DFT results

Formula, Space group, System, Theory, Result, measured
ZrRuFeSn intermetallic, F-43m, under uniaxial strain of +2.4% in the [110] direction, LDA, "average DOS within approximately ±0.2 eV of the Fermi level 0.174 states/eV per atom; Fermi-surface average of vF 2.150 10⁵ m/s; strain-induced change in total energy 7.054 meV per atom; σ (uniaxial, tension positive) 6.160 GPa", -
InAl4As4Sb, R3m, -, PET-OMat-S (machine-learned potential), bulk elastic modulus 58 GPa, -
BaPtGa intermetallic, P-6m2, -, PBEsol, average DOS within approximately ±0.2 eV of the Fermi level 0.721 states/eV per atom; Fermi-surface average of vF 4.459 10⁵ m/s; arithmetic mean of the Voigt and Reuss shear moduli 11.86 GPa; Young's modulus (Voigt–Reuss–Hill average) 33.43 GPa; C11 100.5 GPa; C12 85.42 GPa, -
iron germanide FeGe2, I4/mcm, -, HSE06, computed electronic band gap 0.0 eV, "band gap 0 eV (metallic, no gap)"
strontium vanadium oxide SrV2O6, C2/m, under biaxial strain of +1.6% in the (010) plane, CHGNet 0.3.0+D3(BJ) (machine-learned potential), "strain-induced change in total energy 1.707 meV per atom; average in-plane normal stress (+ tensile, − compressive) 1.051 GPa", -
HgZn4Se2Te3, R3m, under uniaxial strain of -1.2% in the [11-20] direction, Stillinger-Weber (force field), atomic volume 27 Å^3/atom, -
WPtRh, I4mm, -, MACE-MPA-0 (machine-learned potential), arithmetic mean of the Voigt and Reuss shear moduli 125.8 GPa; Young's modulus (Voigt–Reuss–Hill average) 326.8 GPa; C11 463.6 GPa; C12 159.8 GPa; C13 188.9 GPa; C33 436.0 GPa, -
zircon-type HfSiO4, -, under biaxial strain of -3% in the (001) plane, PBEsol, lowest ω_opt(Γ) (< 0 if imaginary) 85.00 cm⁻¹; Tr(κL)/3 at 300 K 18.51 W m-1 K-1; κL perpendicular to c at 300 K 18.59 W m-1 K-1; c-axis lattice thermal conductivity at 300 K 18.34 W m-1 K-1; average κL at 300 K (isotopically pure) 18.62 W m-1 K-1, "unstrained HfSiO4 (I41/amd): thermal conductivity 13.3 W/(m K) (polycrystal, 97.6% dense, 303 K, laser flash and hot disk), thermal conductivity 11 W/(m K) (polycrystal, 295 K)"
lutetium indium selenide Lu2InSe, R-3m, -, r²SCAN+SOC, average DOS within approximately ±0.2 eV of the Fermi level 0.415 states/eV per atom; Fermi-surface average of vF 5.516 10⁵ m/s, -
rubidium carbide RbC, Immm, -, mBJ, computed electronic band gap 5.5 eV, -
Al2SeS, R3m, -, PBEsol, bulk elastic modulus 29 GPa, -
CdBiS2I, C2/m, -, mTASK, directionally averaged hole effective mass (harmonic mean) 0.593 m_0, -